DFT results

[r2SCAN meta-GGA] pyrite-type PdS2: D_calc = 5.447 g/cm^3, mean nearest-neighbour distance = 2.188 Å, a = 5.925 Å, avg. distance from S to its 4 NNs = 2.394 Å [experiment: PdS2 (Pbca): density 4.91 g/cm³]
[r2SCAN meta-GGA] (010) CoNiSi2 surface (Pmc2_1, #26), 11.5 Å slab: N(E) within ~0.2 eV of EF = 0.427 states/eV per atom
[DFT (PBEsol)] RhAl3 (P4/mmm), (110) surface, 4.0 Å film: mean nearest-neighbour distance = 2.578 Å, film thickness measured between the outermost atomic centers = 2.040 Å, minimum interatomic distance = 2.517 Å
[DFT (PBE)] MgO, (10-10) film, about 12 Å thick, with Ni for the outermost Mg: vacuum work function = 5.51 eV
[DFT (PBE)] Ta2O5 (Pbam, #55): a = 5.778 Å, cell parameter along the b axis = 12.02 Å, lattice constant c = 3.616 Å
[r2SCAN+D3(BJ)] AgBiBa6N2 (P-6m2, #187): formation energy from the elements = -0.75 eV per atom
[revPBE] Ge3H, free-standing 2D crystal, chlorine replacing the outermost hydrogen: ionisation energy = 5.77 eV
[DFT (PBEsol)] TiGe2O6 (C222, #21): D_calc = 3.015 g/cm^3, mean nearest-neighbour distance = 1.747 Å, a = 5.412 Å, cell parameter along the b axis = 9.735 Å, lattice constant c = 6.045 Å, avg. distance from Ti to its 4 NNs = 1.798 Å
[DFT (PBE)] behierite (BTaO4), (110) facet, 4.4 Å slab (remark: doubtful: it includes the strain energy of another functional's geometry): surface energy σ = 1.39 J/m²
[DFT (PBEsol)] NiCuAl2 (P4/mmm), (110) surface, 6.1 Å film: N(E) within ~0.2 eV of EF = 0.413 states/eV per atom
[HSE06@PBE] (010) HfZrO4 surface (P2_1/m, #11), 5.4 Å slab: calculated direct gap Eg,dir = 4.733 eV
[DFT (PBEsol)] NaReO4 (C2/c), neutral H interstitial, 24-atom cell (remark: doubtful: it relaxed to a cell whose proportions differ from the given one's by over 8%): net magnetic moment of the simulation cell (spin only) = 1 μB, max. atomic spin moment ms = 0.550 μB
[r2SCAN meta-GGA] TiO2 (P6422), F substituting for O, 16.7% F (remark: doubtful): a = 5.759 Å, lattice constant c = 6.230 Å, ΔV/V (per-atom volumes) = 0.773 %
[DFT-LDA] CaAgP (P-62m): frequency of the highest optical mode at Γ in the computed cell = 285.3 cm⁻¹
[PET-MAD-S 1.6 (machine-learned potential)] (11-20) GaAl2PAs2 surface (P3m1, #156), 7.9 Å slab: surface energy σ = 0.84 J/m²
[r2SCAN meta-GGA] ZrSSe, neutral V_Zr (next to 2 S and 4 Se) in a sheet, 36-site supercell: thickness excluding van der Waals radii = 3.938 Å, mean radial displacement of the defect's first coordination shell (positive outward) = -0.274 Å, maximum host-atom displacement = 0.776 Å
[r2SCAN+D3(BJ)-ATM] SiO2 (P1): direction-averaged optical dielectric constant = 1.981, directionally averaged long-wavelength refractive index = 1.408 [experiment: SiO2 (amorphous): electronic permittivity 2.15 (high-frequency dielectric constant); SiO2 (quartz): refractive index 1.544 (at 589 nm, uniaxial crystal)]
[GW (G₀W₀@PBE)] MgGeO3 (R32, #155): calculated band gap = 5.26 eV [experiment: MgGeO3 (Pbca): optical gap 5.68 eV (polycrystal, 295 K, diffuse reflectance)]
[r2SCAN meta-GGA] (110) fcc Ni surface, 18.4 Å slab: total magnetic moment per atom = 0.73 Bohr magnetons per atom
[DFT (PBEsol)] RuCoZnGe (F-43m, #216) (remark: without LO-TO splitting): highest phonon wavenumber at q = 0 (without LO–TO splitting) = 243 cm⁻¹
[DFT (PBEsol)] Ti2SnN3Br (P4/mmm, #123): N(E) within ~0.4 eV of EF = 0.454 states/eV per atom
[DFT (PBEsol)] GaAlPSb (R3m, #160): calculated largest Eg near the Fermi energy = 0.309 eV, calculated energy separation between the highest filled and lowest empty states = 0.309 eV
[HSE06 hybrid DFT] CdMgMoWO8 (P2): calculated band gap = 4.01 eV
[r2SCAN+rVV10] LaNiSi2 (Cmcm), (001) surface, 8.2 Å film (remark: doubtful: it includes the strain energy of another functional's geometry): surface energy σ = 1.56 J/m²